Crystal & Symmetry & Case & Functional & Remark & Result & expt. \\
\hline
pyrite-type PdSe$_{2}$ & - & - & MS0 & - & mean density of states in a window of roughly ±0.4 eV centred on E$_{F}$ 0.547 states/eV per atom & - \\
WO$_{2}$Cl$_{2}$ & Cc & ultrathin sheet, 3 layers thick & LDA & - & calculated E$_{g}$ 2.0 eV & bulk WO2Cl2 (Cc): band gap 2.8 eV (UV-vis diffuse reflectance) \\
H$_{2}$CuFe$_{2}$As$_{2}$O$_{10}$ & P$\bar{1}$ & neutral vacancy on the O sublattice ($\mathrm{V_{O}}$) (next to 1 As and 1 Fe), supercell size: 34 atoms & r²SCAN & not the ground state & total spin magnetic moment of the cell 22 μ_B; largest single-site spin moment (m$_{max}$) 4.038 μ_B & - \\
Cu$_{4}$TeSe$_{5}$ & Pmmn & P-for-Se substitution ($\mathrm{P_{Se}}$) (next to 4 Cu), on 1 of 20 sublattice sites & GGA-PBEsol & - & mean density of states in a window of roughly ±0.4 eV centred on E$_{F}$ 0.540 states/eV per atom & - \\
Cd$_{2}$Hg$_{2}$Se$_{3}$Te & P1 & neutral vacancy on the Se sublattice ($\mathrm{V_{Se}}$) (site 3 of 3), 32-atom supercell, referenced to the pure elements & WC & doubtful: it includes the strain energy of another functional's geometry & E$_{f}$ 2.8 eV & - \\
MgTiCu$_{4}$ & P4/mmm & neutral antisite Ti on the Cu sublattice ($\mathrm{Ti_{Cu}}$) (9-fold site), supercell size: 24 atoms & GGA-PBEsol & doubtful & total spin magnetic moment of the cell 2.722 μ_B & - \\
Ti$_{3}$Pt$_{2}$Ni & P2$_{1}$/m & - & HSE & - & mean density of states in a window of roughly ±0.4 eV centred on E$_{F}$ 0.538 states/eV per atom & - \\
Pt$_{5}$SnSb & P4/mmm & neutral vacancy on the Pt sublattice ($\mathrm{V_{Pt}}$) (12-fold site), supercell size: 28 atoms & BEEF-vdW & - & mean density of states in a window of roughly ±0.4 eV centred on E$_{F}$ 0.348 states/eV per atom & - \\
Sr$_{2}$Ag$_{4}$In$_{3}$Al & P$\bar{4}$m2 & neutral vacancy on the Sr sublattice ($\mathrm{V_{Sr}}$), supercell size: 30 atoms & HSE & - & mean density of states in a window of roughly ±0.4 eV centred on E$_{F}$ 0.416 states/eV per atom & - \\
Sc$_{5}$TiIn$_{6}$ & Immm & - & GGA-PBEsol & - & magnetic moment 0.2 μ_B/atom & - \\
Pb2SnS3 & Immm & (100) surface, 6.2 Å film & LDA & - & E$_{surf}$ 0.7 J/m² & - \\
Cs$_{2}$Hg$_{3}$I$_{8}$ & Cm & neutral vacancy on the I sublattice ($\mathrm{V_{I}}$) (site 2 of 5), 26-atom supercell, referenced to the pure elements & r²SCAN & - & E$_{f}$ 1.9 eV & - \\
SrNi$_{4}$In$_{2}$ & I4/mcm & Al-for-In substitution ($\mathrm{Al_{In}}$), on 1 of 8 sublattice sites & HSE & - & mean density of states in a window of roughly ±0.4 eV centred on E$_{F}$ 0.489 states/eV per atom & - \\
LaAuSn(11$\bar{2}$0) & P6$_{3}$mc & film 7.1 angstroms in thickness & HSE03 & doubtful: it includes the strain energy of another functional's geometry & E$_{surf}$ 1.1 J/m² & - \\
YSc$_{4}$In$_{3}$N$_{8}$ & P2/m & neutral vacancy on the In sublattice ($\mathrm{V_{In}}$) (site 2 of 2), 32-atom supercell, referenced to the pure elements & SevenNet-l3i5 (machine-learned potential) & - & E$_{f}$ 3.2 eV & - \\
Cu$_{2}$ZnSiTe$_{2}$Se$_{2}$ & P1 & - & r²SCAN & - & enthalpy of formation -0.3 eV atom⁻¹ & - \\
Mn$_{2}$SSe$_{2}$ & R$\bar{3}$m & - & rVV10 & - & enthalpy of formation -0.5 eV atom⁻¹ & - \\
Zr$_{2}$PS$_{2}$ & R$\bar{3}$m & ultrathin sheet, 1 ML & LDA & - & enthalpy of formation -1.6 eV atom⁻¹ & - \\
Ga$_{5}$N$_{3}$As$_{2}$ & C2 & - & PET-MAD-S 1.6 (machine-learned potential) & - & V/N 15 Å^3/atom & - \\
AuCu$_{4}$Zn$_{4}$ & I4/mmm & - & GGA-PBEsol & - & enthalpy of formation -0.1 eV atom⁻¹ & - \\
Sr$_{3}$MnN$_{3}$ & Cmcm & Zn-for-Mn substitution ($\mathrm{Zn_{Mn}}$), on 1 of 4 sublattice sites & r2SCAN+rVV10 & - & substitution energy 1.8 eV & - \\
CaAu$_{7}$ & Fm$\bar{3}$m & neutral vacancy on the Ca sublattice ($\mathrm{V_{Ca}}$), supercell size: 32 atoms & GGA-PBEsol & - & mean density of states in a window of roughly ±0.4 eV centred on E$_{F}$ 0.350 states/eV per atom & - \\
Li$_{3}$LaAt$_{6}$ & C2 & neutral antisite La on the Li sublattice ($\mathrm{La_{Li}}$) (site 2 of 3), supercell size: 30 atoms & r2SCAN+D4 & - & total spin magnetic moment of the cell 2 μ_B; largest single-site spin moment (m$_{max}$) 0.555 μ_B & - \\
ZrO$_{2}$(010) & C2/m & film 7.4 angstroms in thickness & HSE & - & E$_{surf}$ 1.4 J/m² & ZrO2 (monoclinic, P21/c): mean surface energy 2.9 J/m² (surface enthalpy, hydrated surface, averaged over facets, calorimetry on nanoparticles) \\